zincblende zinc(II) sulfide
functional: HSE06+D3(BJ)
theoretical band gap: 3.5 eV
measured: band gap 3.7 eV (sphalerite, 0 K)

SnO2 (P3221)
functional: GGA-PBEsol
theoretical band gap: 1.7 eV
measured: SnO2 (P42/mnm): band gap 3.7 eV (n-type)

LaIrGe$_{3}$(100) slab (I4mm), 6.6 Å thin film
functional: optB88-vdW
theoretical band gap: 0.0 eV
measured: bulk LaIrGe3 (I4mm): band gap 0 eV (a metal, no gap)

BaSrOI$_{2}$ (Ima2)
functional: DFT-LDA
theoretical band gap: 3.0 eV

ordered Ba$_{0.5}$Sr$_{1.5}$OI$_{2}$ (Cm)
functional: HSE06@PBE
theoretical band gap: 4.4 eV

BiSbSeTe$_{2}$ (R3m)
functional: RPBE+D3
remark: doubtful: the gap is so narrow that the bands may be crossed or inverted
theoretical band gap: 0.1 eV

Cd$_{2}$ZnS$_{2}$Se(010) slab (Imm2), 18.2 Å thin film
functional: GGA-PBE
theoretical band gap: 1.4 eV

NiPb3P4 (I-42m)
functional: r²SCAN
theoretical band gap: 0.0 eV

carbon (Fd$\bar{3}$m)
functional: DFT-LDA
theoretical band gap: 4.2 eV
measured: band gap 5.4 eV (diamond, 0 K)

rocksalt magnesium sulphide(001) slab, 7.8 Å thin film
functional: GGA-PBE
theoretical band gap: 2.8 eV

CsTlAgTiF$_{6}$ (F$\bar{4}$3m)
functional: RPBE
theoretical band gap: 0.0 eV

tungsten diselenide, ultrathin sheet
functional: DFT-LDA
theoretical band gap: 1.7 eV

Ti$_{2}$Ni$_{2}$GePt (Pmn2$_{1}$)
functional: GGA-PBE
theoretical band gap: 0.0 eV

bismuth iodide (P$\bar{3}$1m), ultrathin sheet, 2 layers thick
functional: HSE
theoretical band gap: 3.1 eV
measured: BiI3 (6-layer polytype, R-3): band gap 2.8 eV (film, 1 layer, scanning tunnelling spectroscopy)

β-GaS (P63/mmc), sheet, 4 layers
functional: r2SCAN+D4
theoretical band gap: 2.0 eV
measured: GaS (2H hexagonal, P63/mmc): band gap 2.7 eV (few layers, 5 layers, spectroscopic imaging ellipsometry)

YOCl, sheet
functional: GGA-PBEsol
theoretical band gap: 5.0 eV

hexagonal yttrium(III) oxide(0001) slab (P$\bar{3}$m1), 17.3 Å thin film
functional: HSE06@PBE
theoretical band gap: 5.9 eV
measured: bulk Y2O3 (cubic, Ia-3): band gap 5.6 eV

TlInP$_{2}$ (R3m)
functional: r2SCAN0
theoretical band gap: 0.8 eV

ordered In$_{0.5}$Ga$_{0.5}$Se$_{0.5}$Te$_{0.5}$ (R3m), ultrathin sheet, 1 ML
functional: HSE06@PBE
theoretical band gap: 2.4 eV

Mo2S3Se (C2/m), sheet, 1 layer
functional: PBE0@PBE
theoretical band gap: 2.9 eV
measured: Mo2S3Se (alloy, P63/mmc): optical gap 1.79 eV (1 layer, photoluminescence)

CoNiCu, thin (100)-oriented layer, ~12 Å thick ({0001} of the parent hexagonal lattice)
functional: RPBE
theoretical band gap: 0.0 eV

3R-MoSSe, ultrathin sheet, 2 layers thick
functional: HSE
theoretical band gap: 1.4 eV
measured: MoSSe (P3m1): optical gap 1.68 eV (film, 1 layer, photoluminescence)

α-cristobalite silicon dioxide(001) slab, 10.6 Å thin film
functional: HSE06@PBE
theoretical band gap: 5.5 eV
measured: bulk SiO2 (amorphous, fused silica): band gap 9.0 eV (298 K)

hexagonal WSi2 (P6222)
functional: HSE
theoretical band gap: 0.4 eV
measured: WSi2 (hexagonal, P6222): band gap 0.4 eV (film, thermal gap from intrinsic region above 800 K, metastable phase, sheet resistivity vs temperature)